DFT results

We ran MS-PBEl on the (010) surface of Mo2AsS2 (P21/m) (9.5 Å film) and found that its work function is 4.34 eV.
We ran r2SCAN on Au incorporated on the Cu sublattice in InCu4Mg (F-43m, #216) (1/16 substitution) and found that its substitution energy is -0.30 eV.
We ran BEEF-vdW on a Hg4CdS2Se3(100) slab (Imm2, #44) (8.5 Å thick film) and found that its electron affinity is 4.99 eV.
Experimentally, bulk CdF2 (Fm-3m) has a smallest direct gap of 8.7 eV. We ran WC on a (110)-oriented surface of cadmium fluoride (CdF2) (P42/mnm, #136) (7.2 Å thick film) and found that its calculated smallest direct gap is 2.719 eV.
When a Ga2Ni4Y2Sr(010) slab (C2/m, #12) (4.1 Å thick film) is calculated with PBEsol, the density of states within about 0.2 eV of the Fermi level is 0.562 states/eV per atom.
When neutral antisite Cr on the Pt sublattice (next to 4 Cr and 8 Pt) in InPt6Cr (P4/mmm, #123) (32-atom supercell) is calculated with PBEsol+DMFT, the largest lasting moment of a d shell in the paramagnet is 3.085 μB and the largest instantaneous moment of a d shell is 3.440 μB.
We ran HSE06 on CdSnO3 (R-3c) and found that its volume is 12.3 Å³/atom.
When PdTi2S6 (P-1, #2) is calculated with rVV10 (remark: doubtful), the mean electron effective mass is 0.49 m_e.
When Ta incorporated on the Nb sublattice (6-fold site) in Nb3Sr2CsO10 (P4/mmm, #123) (1/6 substitution) is calculated with HSE06 (remark: doubtful: it includes the strain energy of another functional's geometry), the substitution energy is -0.74 eV.
We ran r2SCAN on a (010) film of CoFe2Mn3 (slab thickness of about 8 Å, surface indexed in the ordered cell) (remark: doubtful) and found that its net magnetic moment is 2.16 μB/atom.
We ran r2SCAN on a neutral As interstitial in Ga8AsSb7 (Amm2) (32-atom cell, from the pure elements) and found that its formation energy is 2.57 eV.
We ran v2-sregTM on a sheet of vanadium diselenide (VSe2) (Cmce, #64) (1-layer-thick film) and found that its ionization energy is 5.81 eV.
We ran PBEsol on a Zr4Sb2AsP(11-20) slab (P-3m1, #164) (3.8 Å thick film) and found that its calculated band gap is 0.00 eV.
We ran PBEsol on the (001) surface of IrBiTe (P213) (9.8 Å film) and found that its surface energy is 0.97 J/m2.
We ran AM05 on Pb2CN2Cl2 (C2/m) (remark: doubtful: it includes the strain energy of another functional's geometry) and found that its formation energy is -0.45 eV/atom.
When P incorporated on the Te sublattice (next to 3 Be and 1 Zn) in Zn2HgBe3Te6 (P3m1, #156) (1/18 substitution) is calculated with PET-OMAD-S (machine-learned potential), the substitution energy is 0.97 eV.
We ran PBEsol on neutral B at an interstitial site in Al6Ag6La (C2/m, #12) (26-atom supercell) and found that its density of states within about 0.4 eV of the Fermi level is 0.292 states/eV per atom.
When AlMg2NaSe2S2 (Fmm2, #42) is calculated with vdW-DF2 (remark: doubtful: it relaxed to a cell whose proportions differ from the given one's by over 8%), the longitudinal speed of sound in a polycrystal is 5.024 km/s, the transverse speed of sound in a polycrystal is 2.554 km/s and the elastic Debye temperature is 288.8 K.
We ran PBEsol on an AgTi3S6(11-20) slab (R-3, #148) (8.8 Å thick film) and found that its surface energy is 0.58 J/m2.
When Zn incorporated on the Ga sublattice in Ga2Ti5C3 (R-3m, #166) (1/8 substitution) is calculated with r2SCAN, the density of states within about 0.4 eV of the Fermi level is 0.349 states/eV per atom.
When ScSbS3 (P21/m, #11) is calculated with EV93, the hole mass (harmonic mean over directions) is 0.649 m_e.
Experiment gives undoped Na3Sn2F6Cl (R-3c) an optical gap of 3.88 eV (UV-vis-NIR diffuse reflectance edge). When Pb substituting for Sn in Na3Sn2F6Cl (R-3c) (1 in 4) is calculated with GW (G0W0@r2SCAN), the calculated widest gap near the Fermi level is 5.096 eV and the calculated gap between filled and empty levels is 5.096 eV.
We ran r2SCAN0 on Br incorporated on the Se sublattice (site 2 of 2) in MnCa5Se6 (C2/m, #12) (1/18 substitution) and found that its net spin moment of the cell is 14 μB and its largest spin moment on one atom is 4.719 μB.
We ran MACE-MPA-0 (machine-learned potential) on a Nb5Ta8(100) slab (P-1, #2) (5.2 Å thick film) and found that its surface energy is 2.37 J/m2.